rhombohedral Na₂LiMoO₃F₃ (R3, #146) / LDA / theoretical lowest direct band-gap energy E_dir: 4.158 eV
orthorhombic HgBrI (Cmc2₁, #36), at 4 GPa / LDA (VWN) / theoretical lowest direct band-gap energy E_dir: 0.864 eV; vs measured: HgBrI (alloy, Cmc21) at ambient pressure: band gap = 2.7 eV (approximate absorption edge from UV-vis diffuse reflectance)
orthorhombic TiGeSeTe₃ (Cmc2₁, #36), on the lattice of ZrGeSeTe3 / HSE06+D3(BJ) / theoretical lowest direct band-gap energy E_dir: 1.008 eV
monoclinic AsOF (P2₁, #4) / HISS / theoretical lowest direct band-gap energy E_dir: 6.197 eV / directionally averaged hole effective mass (harmonic mean): 1.625 m_e
orthorhombic BeCd₂SeTe₂ (Imm2, #44) / HSE06 / theoretical lowest direct band-gap energy E_dir: 1.768 eV
monoclinic lanthanum zirconium oxide (La₂Zr₂O₇) (C2/m, #12), +3% biaxial strain in the (001) plane, other dimensions held / PBEsol / theoretical lowest direct band-gap energy E_dir: 4.108 eV
rhombohedral Li₃MoO₃H₃ (R3, #146) / HSE06 / theoretical lowest direct band-gap energy E_dir: 4.287 eV
tetragonal rubidium hafnium sulfide (Rb₄HfS₄) (I-42m, #121) / HSE06 / theoretical lowest direct band-gap energy E_dir: 3.412 eV
trigonal Ga₂Al₂Se₃S (P3m1, #156), at 1 GPa / PBEsol+D3 / theoretical lowest direct band-gap energy E_dir: 1.416 eV
monoclinic MgCdAgInS₄ (Cm, #8), +5.4% shear strain between [001] and [010] / HSEsol / theoretical lowest direct band-gap energy E_dir: 1.415 eV / 50th-percentile optical transition energy: 6.846 eV
tetragonal SrZrO₃, at 3 GPa / DD-r²SCANH / theoretical lowest direct band-gap energy E_dir: 6.178 eV
triclinic C₁₈H₁₅ClF₃NO (P1, #1) / r²SCAN+D3(BJ) / theoretical lowest direct band-gap energy E_dir: 3.761 eV
monoclinic tin sulfide (SnS) (P2₁/m, #11) / rVV10 / theoretical lowest direct band-gap energy E_dir: 0.957 eV; vs measured: SnS (orthorhombic, Pnma): smallest direct gap = 1.3 eV
trigonal Ti₃Sn₂S₃Se₇ (P3m1, #156) / HSE06 / theoretical lowest direct band-gap energy E_dir: 0.949 eV
triclinic C₂₄H₁₈N₆ (P-1, #2), at 0.5 GPa / HSE06+D3(BJ) / theoretical lowest direct band-gap energy E_dir: 0.545 eV
hexagonal calcium arsenide (Ca₃As₂) (P6₃/mmc, #194) / GW (G0W0@r²SCAN) / theoretical lowest direct band-gap energy E_dir: 2.589 eV / 50th-percentile optical transition energy: 5.241 eV
trigonal potassium silver thallium selenide (KAg₂TlSe₂) (P-3m1, #164) / TPSSh / theoretical lowest direct band-gap energy E_dir: 0.731 eV
cubic Rb₂LiSbF₆ (Fm-3m, #225) / DD-RSH-CAM / theoretical lowest direct band-gap energy E_dir: 8.231 eV
C5H5NTe3 (P-1), +2.4% biaxial strain in the (001) plane, other dimensions held / HSE06+D3(BJ) / theoretical lowest direct band-gap energy E_dir: 1.058 eV
SnGeO4 (I-4) / CAM-B3LYP / theoretical lowest direct band-gap energy E_dir: 7.934 eV / 50th-percentile optical transition energy: 14.84 eV
CaPAsO6 (P312), on the lattice of CaSbAsO6 / HSE12 / theoretical lowest direct band-gap energy E_dir: 4.760 eV
hexagonal WSTe (P6₃mc, #186) / optB88-vdW / theoretical lowest direct band-gap energy E_dir: 1.409 eV
monoclinic Na₂In₂S₃Te (C2, #5) / HSE06 / theoretical lowest direct band-gap energy E_dir: 2.753 eV / directionally averaged hole effective mass (harmonic mean): 0.677 m_e
orthorhombic Al₂STe₂ (Imm2, #44) / HSEsol / theoretical lowest direct band-gap energy E_dir: 3.344 eV / directionally averaged hole effective mass (harmonic mean): 0.553 m_e
C4H2N4S4 (C2/c), at 1.5 GPa / HSE06+D3 / theoretical lowest direct band-gap energy E_dir: 4.398 eV
orthorhombic Sb₄N₆O (Pnnm, #58) / B1WC / theoretical lowest direct band-gap energy E_dir: 2.400 eV
pyrochlore Lu₂Pt₂O₇ / revPBE0 / theoretical lowest direct band-gap energy E_dir: 4.558 eV / 50th-percentile optical transition energy: 8.640 eV
hexagonal La₂O₃, +1.5% shear strain between [1-100] and [0001] / HSE06 / theoretical lowest direct band-gap energy E_dir: 5.404 eV / energy relative to the unstrained structure: 0.750 meV/atom / shear stress σ_s: 0.950 GPa; vs measured: La2O3 (C-form, Ia-3): optical gap = 5.6 eV (film, onset of strong absorption, UV absorption edge)
La4N2O3 (C2/m) / HSE06 / theoretical lowest direct band-gap energy E_dir: 2.854 eV
Tl4C2SeS5 (C2) / HLE16 / theoretical lowest direct band-gap energy E_dir: 2.140 eV
rhombohedral MgY₂SiSe₆ (R-3, #148) / HSE06 / theoretical lowest direct band-gap energy E_dir: 1.346 eV
GeH3BCl5NSi (P21/m), at 3 GPa / HSE12 / theoretical lowest direct band-gap energy E_dir: 6.752 eV